Calculated properties

Task: estimate the optB88-vdW result for a neutral B interstitial in TaNbN2 (space group P-3m1) (32-atom cell).
Answer: density of states within about 0.4 eV of the Fermi level 0.205 states/eV per atom

Task: estimate the GGA-PBEsol result for carbon incorporated on the phosphorus sublattice (next to 6 Al) in ScAl2P3 (space group P-6m2) (1-in-12 replacement).
Answer: density of states within about 0.4 eV of the Fermi level 0.309 states/eV per atom

Task: estimate the WC result for Si2GeC (space group P-4m2).
Answer: density of states within about 0.4 eV of the Fermi level 0.196 states/eV per atom

Task: estimate the GGA-PBEsol result for lanthanum incorporated on the thorium sublattice in FeB-type ThSi (1-in-16 replacement).
Answer: density of states within about 0.4 eV of the Fermi level 0.774 states/eV per atom

Q: What does optB88-vdW give for fluorite-type AuIn2 (remark: doubtful)?
A: The density of states within about 0.4 eV of the Fermi level is 0.315 states/eV per atom.

Task: estimate the GGA-PBEsol result for Ta3Ge2Si4 (space group C2).
Answer: density of states within about 0.4 eV of the Fermi level 0.310 states/eV per atom

Q: What does optB88-vdW give for a neutral interstitial boron atom in Rh (27-atom simulation cell)?
A: The density of states within about 0.4 eV of the Fermi level is 1.375 states/eV per atom.

Task: estimate the GGA-PBEsol result for Ga substituting for Zn in BaZn2P2 (space group I4/mmm) (10% Ga).
Answer: density of states within about 0.4 eV of the Fermi level 0.128 states/eV per atom

Q: What does GGA-PBEsol give for selenium incorporated on the arsenic sublattice (next to 2 Hf and 4 Mo) in HfMoAs2 (space group Imm2) (1-in-18 replacement) (remark: doubtful: the average over energy may be far from the value at the Fermi level itself, and can even change the other way)?
A: The density of states within about 0.4 eV of the Fermi level is 0.281 states/eV per atom.

Task: estimate the PBE+D3(BJ) result for Nb2Sn2S5ClSe2 (space group P3m1) (intermediate pair configuration).
Answer: density of states within about 0.4 eV of the Fermi level 0.291 states/eV per atom

Task: estimate the r2SCAN+rVV10 result for neutral antisite titanium on the molybdenum sublattice in TiMoN2 (space group P-6m2) (36-atom simulation cell).
Answer: density of states within about 0.4 eV of the Fermi level 0.321 states/eV per atom

Q: What does GGA-PBE give for a neutral molybdenum vacancy defect in a sheet of MoTe2 (36-atom simulation cell)?
A: The density of states within about 0.4 eV of the Fermi level is 0.377 states/eV per atom.

Task: estimate the DFT-LDA result for a neutral titanium vacancy defect in ordered TiSi0.5Ge0.5 (space group C2/m) (28-atom simulation cell).
Answer: density of states within about 0.4 eV of the Fermi level 0.691 states/eV per atom

Q: What does GGA-PBE give for the (10-10) surface of hcp Al (space group P63/mmc) (4.9 Å film)?
A: The density of states within about 0.4 eV of the Fermi level is 0.493 states/eV per atom.

Task: estimate the MS2 result for tungsten incorporated on the tantalum sublattice in TaMoC2 (space group Imm2) (25% W doping).
Answer: density of states within about 0.4 eV of the Fermi level 0.449 states/eV per atom

Q: What does PW91 give for FeCo2Ni (space group P4/mmm)?
A: The density of states within about 0.4 eV of the Fermi level is 0.964 states/eV per atom, the spin polarisation near the Fermi level is -51.25 % and the largest spin moment on one atom is 2.691 μB.

Q: What does r²SCAN give for a neutral H interstitial in Cu3Sn (space group P63/mmc) (24-atom cell)?
A: The density of states within about 0.4 eV of the Fermi level is 0.250 states/eV per atom.

Task: estimate the GGA-PBEsol result for C15 TiCo2 (space group Fd-3m).
Answer: density of states within about 0.4 eV of the Fermi level 1.393 states/eV per atom

Task: estimate the GGA-PBE result for Fe2B (space group I4/mcm).
Answer: density of states within about 0.4 eV of the Fermi level 0.836 states/eV per atom, spin polarisation near the Fermi level -8.02 % and largest spin moment on one atom 1.753 μB
In experiments on Fe2B (I4/mcm), the ordered moment is 1.9 μB (tetragonal CuAl2-type, for Fe).

Q: What does GGA-PBE give for oxygen incorporated on the nitrogen sublattice in Ta4CN2 (space group I4/mmm) (10% O doping)?
A: The density of states within about 0.4 eV of the Fermi level is 0.421 states/eV per atom.

Q: What does GGA-PBEsol give for neutral antisite molybdenum on the niobium sublattice in NbMoN2 (space group P-6m2) (36-atom simulation cell)?
A: The density of states within about 0.4 eV of the Fermi level is 0.487 states/eV per atom.

Task: estimate the r²SCAN result for a neutral Pd interstitial in PdCd3 (space group Pm-3m) (32-atom cell).
Answer: density of states within about 0.4 eV of the Fermi level 0.303 states/eV per atom

Q: What does r²SCAN give for neutral interstitial magnesium in ordered Cd0.75Mg0.25Se (space group R-3m) (32-atom simulation cell)?
A: The density of states within about 0.4 eV of the Fermi level is 0.087 states/eV per atom.

Task: estimate the GGA-PBE result for LuOs2 (space group P63/mmc).
Answer: density of states within about 0.4 eV of the Fermi level 0.897 states/eV per atom